Computed values

| crystal | symmetry | expt. | method | remark | result |
|---|---|---|---|---|---|
| RbTlI₂ | R3m | - | GGA-PBEsol | - | c13 11.85 GPa; c33 23.61 GPa; c44 10.13 GPa; ν_VRH 0.328; longitudinal wave velocity of the polycrystalline aggregate 2.053 km s⁻¹; speed of sound (shear waves, polycrystal) 1.038 km s⁻¹ |
| TiV₂ | I4/mmm | - | GGA-PBEsol | - | c13 112.7 GPa; c33 250.2 GPa; c44 19.24 GPa; intraband plasma frequency ωp (isotropic average) 5.236 eV; ωp (basal plane) 5.613 eV; ħω_p,c 4.388 eV |
| InAl₂P₂As | I4̄m2 | - | GGA-PBEsol | - | c13 57.79 GPa; c33 107.8 GPa; c44 50.69 GPa; ν_VRH 0.280; empirically estimated Vickers hardness 5.858 GPa; longitudinal wave velocity of the polycrystalline aggregate 5.850 km s⁻¹ |
| PbSiCSn | R3m | - | DFT-LDA | - | c13 22.93 GPa; c33 106.7 GPa; c44 2.60 GPa; ν_VRH 0.388 |
| MgGa | P6̄m2 | - | GGA-PBEsol | - | c13 41.41 GPa; c33 90.50 GPa; c44 18.30 GPa; ν_VRH 0.354; longitudinal wave velocity of the polycrystalline aggregate 4.188 km s⁻¹; speed of sound (shear waves, polycrystal) 1.988 km s⁻¹ |
| RuIr | P4/mmm | - | DFT-LDA | - | c13 260.9 GPa; c33 642.0 GPa; c44 299.4 GPa; ν_VRH 0.235; longitudinal wave velocity of the polycrystalline aggregate 6.348 km s⁻¹; speed of sound (shear waves, polycrystal) 3.735 km s⁻¹ |
| hcp Ag | P63/mmc | Ag (Fm-3m): Poisson's ratio 0.37 (polycrystal, 295 K), longitudinal speed of sound 3.6 km/s (approximate), transverse speed of sound 1.61 km/s (298 K) | GGA-PBEsol | - | c13 80.92 GPa; c33 196.1 GPa; c44 31.31 GPa; ν_VRH 0.362; longitudinal wave velocity of the polycrystalline aggregate 3.915 km s⁻¹; speed of sound (shear waves, polycrystal) 1.820 km s⁻¹ |
| CaMgTe₂ | R3̄m | - | GGA-PBEsol | - | c13 29.55 GPa; c33 77.44 GPa; c44 30.33 GPa; ν_VRH 0.251; longitudinal wave velocity of the polycrystalline aggregate 4.165 km s⁻¹; speed of sound (shear waves, polycrystal) 2.401 km s⁻¹ |
| Cr₃FeAl₄ | P4/mmm | - | GGA-PBEsol | not the ground state | c13 106.5 GPa; c33 220.1 GPa; c44 127.8 GPa; largest on-site spin moment 2.439 Bohr magnetons; ν_VRH 0.231; longitudinal wave velocity of the polycrystalline aggregate 7.202 km s⁻¹ |
| Ti₃Si₄C₇ | R3m | - | HSE | - | c13 97.02 GPa; c33 428.9 GPa; c44 33.14 GPa; ν_VRH 0.325 |
| Au₂AgSn | P4/mmm | - | GGA-PBEsol | - | c13 103.1 GPa; c33 170.5 GPa; c44 34.08 GPa; intraband plasma frequency ωp (isotropic average) 6.970 eV; ωp (basal plane) 6.976 eV; ħω_p,c 6.959 eV |
| Cs₂Na₂HgAs₂ | R3̄m | - | GGA-PBEsol | - | c13 10.65 GPa; c33 26.06 GPa; c44 2.67 GPa; longitudinal wave velocity of the polycrystalline aggregate 2.210 km s⁻¹ |
| TaNbRu | I4mm | - | GGA-PBEsol | - | c13 177.5 GPa; c33 349.3 GPa; c44 91.13 GPa; ν_VRH 0.375 |
| BaMgAsH | P4/nmm | - | GGA-PBEsol | - | c13 27.82 GPa; c33 39.19 GPa; c44 31.00 GPa; ν_VRH 0.225; longitudinal wave velocity of the polycrystalline aggregate 4.060 km s⁻¹; speed of sound (shear waves, polycrystal) 2.420 km s⁻¹ |
| Sr₂ZnAl | R3m | - | GGA-PBEsol | - | c13 14.58 GPa; c33 20.70 GPa; c44 6.35 GPa; intraband plasma frequency ωp (isotropic average) 3.677 eV; ωp (basal plane) 3.714 eV; mean ρ0 × λ over crystal directions 16.15 10⁻¹⁶ Ω m² |
| Zn5S4Se | R3m | - | GGA-PBEsol | - | c13 44.72 GPa; c33 138.3 GPa; c44 28.88 GPa; ν_VRH 0.308; longitudinal wave velocity of the polycrystalline aggregate 5.181 km s⁻¹; speed of sound (shear waves, polycrystal) 2.730 km s⁻¹ |
| CsRb₃Se₂ | P4̄m2 | - | HSEsol | - | c13 10.12 GPa; c33 26.40 GPa; c44 5.62 GPa; ν_VRH 0.315; longitudinal wave velocity of the polycrystalline aggregate 2.640 km s⁻¹; speed of sound (shear waves, polycrystal) 1.373 km s⁻¹ |
| Na₂SnGeBr₆ | R3 | - | GGA-PBEsol | - | c13 12.04 GPa; c33 23.68 GPa; c44 7.93 GPa; ν_VRH 0.338; longitudinal wave velocity of the polycrystalline aggregate 2.363 km s⁻¹; speed of sound (shear waves, polycrystal) 1.168 km s⁻¹ |
| ScRhAu₂ | I4/mmm | - | GGA-PBEsol | - | c13 133.0 GPa; c33 234.3 GPa; c44 88.33 GPa; intraband plasma frequency ωp (isotropic average) 3.367 eV; ωp (basal plane) 2.719 eV; ħω_p,c 4.386 eV |
| Mo₂Co₃Cu | R3̄m | - | GGA-PBEsol | - | c13 168.2 GPa; c33 368.3 GPa; c44 121.7 GPa; largest on-site spin moment 0.598 Bohr magnetons; ν_VRH 0.295; longitudinal wave velocity of the polycrystalline aggregate 6.457 km s⁻¹ |
| Ta₃Ti₂CN₄ | P3m1 | - | GGA-PBEsol | - | c13 114.9 GPa; c33 801.3 GPa; c44 130.8 GPa; largest on-site spin moment 0.323 Bohr magnetons; ν_VRH 0.248; longitudinal wave velocity of the polycrystalline aggregate 7.020 km s⁻¹ |
| La₂MnO₄ | I4/mmm | - | GGA-PBEsol | not the ground state | c13 100.4 GPa; c33 184.2 GPa; c44 49.34 GPa; largest on-site spin moment 3.054 Bohr magnetons; ν_VRH 0.297; longitudinal wave velocity of the polycrystalline aggregate 5.542 km s⁻¹ |
| MgMnSn | P4/nmm | - | GGA-PBEsol | - | c13 32.70 GPa; c33 135.2 GPa; c44 14.47 GPa; largest on-site spin moment 2.557 Bohr magnetons; ν_VRH 0.289; longitudinal wave velocity of the polycrystalline aggregate 4.162 km s⁻¹ |
| ScInAl₂N₄ | R3̄m | - | SOGGA | - | c13 97.48 GPa; c33 493.9 GPa; c44 136.5 GPa; ν_VRH 0.228; longitudinal wave velocity of the polycrystalline aggregate 8.757 km s⁻¹; speed of sound (shear waves, polycrystal) 5.202 km s⁻¹ |
| TiRuNi2 | P4/mmm | - | HSE | - | c13 180.1 GPa; c33 320.6 GPa; c44 152.9 GPa; ν_VRH 0.309; longitudinal wave velocity of the polycrystalline aggregate 6.362 km s⁻¹; speed of sound (shear waves, polycrystal) 3.341 km s⁻¹ |
| Hf2CrIn | P4/mmm | - | HSE | - | c13 92.43 GPa; c33 168.0 GPa; c44 32.39 GPa; ν_VRH 0.343; longitudinal wave velocity of the polycrystalline aggregate 4.027 km s⁻¹; speed of sound (shear waves, polycrystal) 1.969 km s⁻¹ |
| Co6ZnGaSn4 | P6/mmm | - | GGA-PBEsol | - | c13 79.09 GPa; c33 287.5 GPa; c44 74.25 GPa; largest on-site spin moment 0.751 Bohr magnetons; ν_VRH 0.338; longitudinal wave velocity of the polycrystalline aggregate 4.987 km s⁻¹ |
| La₂AsTe | P4/mmm | - | N12 | - | c13 14.62 GPa; c33 157.4 GPa; c44 18.47 GPa; ν_VRH 0.274; longitudinal wave velocity of the polycrystalline aggregate 4.039 km s⁻¹; speed of sound (shear waves, polycrystal) 2.255 km s⁻¹ |
| MgZn₄O₅ | I4̄ | - | GGA-PBEsol | - | c13 126.3 GPa; c33 165.1 GPa; c44 66.05 GPa; ν_VRH 0.367; longitudinal wave velocity of the polycrystalline aggregate 6.122 km s⁻¹; speed of sound (shear waves, polycrystal) 2.802 km s⁻¹ |
| K2NaNbSe4 | I-42m | - | GGA-PBEsol | - | c13 6.91 GPa; c33 41.41 GPa; c44 0.42 GPa; ν_VRH 0.398 |
| CaCu3 | R-3m | - | GGA-PBEsol | - | c13 24.57 GPa; c33 85.46 GPa; c44 16.48 GPa; intraband plasma frequency ωp (isotropic average) 6.133 eV; ωp (basal plane) 6.891 eV; ħω_p,c 4.228 eV |
| MgIn₂Te₄ | P4̄2m | - | GGA-PBEsol | - | c13 19.95 GPa; c33 32.73 GPa; c44 17.56 GPa; ν_VRH 0.286; longitudinal wave velocity of the polycrystalline aggregate 2.925 km s⁻¹; speed of sound (shear waves, polycrystal) 1.601 km s⁻¹ |